DFT results

Q: What does MACE-MPA-0 (machine-learned potential) give for CSi3 (space group P3m1)?
A: The elastic constant C44 is 50.81 GPa.

In experiments on unstrained Ag2O (Pn-3m), the highest zone-centre phonon is 540 cm⁻¹ (powder, 300 K, far-infrared absorption).
Task: estimate the LDA result for hexagonal Ag2O ((0001) in-plane biaxial strain of +4.5%, no out-of-plane cell relaxation) (remark: without LO-TO splitting).
Answer: top optical phonon 280 cm-1

Task: estimate the rigid-ion Morse (force field) result for BaSrZr2O6 (space group Fm-3m) (+2.25% shear strain between [110] and [001]).
Answer: energy relative to the unstrained cell 1.788 meV/atom and shear stress 1.747 GPa

Task: estimate the LDA result for ordered Sc0.25Ga0.25Al0.5N (space group Pm, #6) (-1.6% (001) biaxial strain).
Answer: computed smallest direct gap 3.366 eV